Computed values

trigonal InGa2Ge3 (space group P3m1, #156) by DFT (r2SCAN) => energy of formation 0.03 eV per atom
alpha-CaCr2O4 by r²SCAN+U => energy of formation -2.70 eV per atom [observed: CaCr2O4 (Pnma): formation enthalpy = -1830 kJ/mol (298 K, thermochemical tables)]
Cd3Pt(OH)6F2 (space group C2/m) by r²SCAN+rVV10 => energy of formation -1.23 eV per atom
hexagonal ZrSnS4 (space group P6_3/mmc, #194) by r²SCAN+rVV10 => energy of formation -1.00 eV per atom
orthorhombic GeTaO4 (space group Pmmn, #59) by DFT (r2SCAN) => energy of formation -2.44 eV per atom
rhombohedral Fe5Be19Al5B (space group R3m, #160) by DFT (r2SCAN) => energy of formation -0.19 eV per atom
Cu2NiO3 (space group Pmmn) by r²SCAN+U => energy of formation -0.92 eV per atom
HfTe2 (space group R-3m) by rev-vdW-DF2 => energy of formation -0.80 eV per atom
monoclinic FePd6 (space group C2/m, #12) by DFT (r2SCAN) => energy of formation -0.11 eV per atom
orthorhombic Mn2Ga6P (space group Cmm2, #35) by DFT (r2SCAN) => energy of formation -0.19 eV per atom
orthorhombic Zr2GeN4 (space group Pnma, #62) by DFT (r2SCAN) => energy of formation -1.22 eV per atom
Fe2MoO6 (space group Aea2) by r²SCAN+U => energy of formation -1.70 eV per atom
rhombohedral KBi2ScHfOs2O12 (space group R3, #146) by hybrid DFT (HSE06) => energy of formation -1.80 eV per atom
InTiN2 (space group P3) by DFT (r2SCAN) => energy of formation -0.92 eV per atom
SrLa2MnO6 (space group C2) by r²SCAN+U => energy of formation -3.10 eV per atom
monoclinic K5Ti6Te12 (space group Cm, #8) by r²SCAN+rVV10 => energy of formation -1.01 eV per atom
FeBeSi (space group Pnma) by DFT (r2SCAN) => energy of formation -0.24 eV per atom
monoclinic BiSi2O4 (space group C2, #5) by r²SCAN+rVV10 => energy of formation -2.57 eV per atom
TiN by DFT-PBEsol => energy of formation -1.92 eV per atom [observed: formation enthalpy = -80.5 kcal/mol (face-centred cubic)]
monoclinic RhVOF4 (space group P2_1/c, #14) by r²SCAN+U => energy of formation -2.36 eV per atom
monoclinic GeW2S6 (space group C2/m, #12) by r²SCAN+rVV10 => energy of formation -0.60 eV per atom
tetragonal SrGaO (space group P4/nmm, #129) by DFT (r2SCAN) => energy of formation -1.83 eV per atom
monoclinic NaCo2S4 (space group P2/m, #10) by DFT (r2SCAN) => energy of formation -0.62 eV per atom
triclinic Ge2N (space group P1, #1) by DFT (r2SCAN) => energy of formation -0.02 eV per atom
Cs5Li3Al6TiF30 (space group Cm) by DFT (r2SCAN) => energy of formation -3.65 eV per atom
monoclinic Na5Y3Bi2O10 (space group C2/m, #12) by r²SCAN+rVV10 => energy of formation -2.44 eV per atom
monoclinic AuCrF3 (space group Cm, #8) by r²SCAN+U => energy of formation -2.36 eV per atom
monoclinic Ge5Se4S (space group C2/m, #12) by HSE06+D3 => energy of formation -0.26 eV per atom
monoclinic SrVO3F (space group P2_1/c, #14) by DFT (r2SCAN) => energy of formation -3.09 eV per atom
monoclinic V5O12 (space group P2_1/c, #14) by r²SCAN+U => energy of formation -2.30 eV per atom
hexagonal DyZr3N2 (space group P6_3/mmc, #194) by DFT (r2SCAN) => energy of formation -1.29 eV per atom
orthorhombic Cu3AlO6 (space group Pmma, #51) by r²SCAN+U => energy of formation -1.20 eV per atom